{"compound": "HgIn2Te4", "space_group": "I-42m", "measured": "static permittivity 11.06 (defect stannite, single crystal, in the basal plane, 300 K, infrared reflectivity)", "method": "PBE+D3", "static εr": 17}
{"compound": "C14 ScMn2", "method": "r2SCAN", "spin moment of manganese [μ_B]": 3.38}
{"compound": "BGO (Bi4Ge3O12)", "measured": "band gap 4.1 eV (eulytite, 298 K, approximate)", "method": "r2SCAN0", "theoretical bandgap [eV]": 6.2}
{"compound": "rock-salt ZrC", "space_group": "Fm-3m", "measured": "formation enthalpy -45 kcal/mol (NaCl type)", "method": "r2SCAN-L", "heat of formation [eV per atom]": -1.0}
{"compound": "BaSO4", "space_group": "Pnma", "measured": "bulk modulus 54.5 GPa (barite, isotropic polycrystal average)", "method": "r2SCANh", "bulk modulus B [GPa]": 59}
{"compound": "chrysoberyl (BeAl2O4)", "measured": "bulk modulus 242 GPa", "method": "r2SCAN+D4", "bulk modulus B [GPa]": 239}
{"compound": "Hg3AsS4Cl", "space_group": "P6_3mc, hexagonal", "measured": "band gap 2.41 eV (optical absorption)", "method": "r2SCANh", "theoretical bandgap [eV]": 2.3}
{"compound": "rock-salt NaF", "measured": "shear modulus 30.7 GPa, Young's modulus 77 GPa (cubic, 293 K, polycrystal average from single-crystal data), Poisson's ratio 0.24 (single crystal, 300 K, isotropic average of handbook single-crystal elastic constants), C11 96 GPa (single crystal, 298 K, adiabatic), C12 23.8 GPa (cubic, single crystal)", "method": "revTPSS", "polycrystalline shear modulus G [GPa]": 31.2, "Young's modulus of a randomly oriented polycrystal [GPa]": 75.7, "Poisson coefficient ν in the isotropic approximation": 0.213, "C11 [GPa]": 92.6, "C12 [GPa]": 19.6, "C13 [GPa]": 19.6}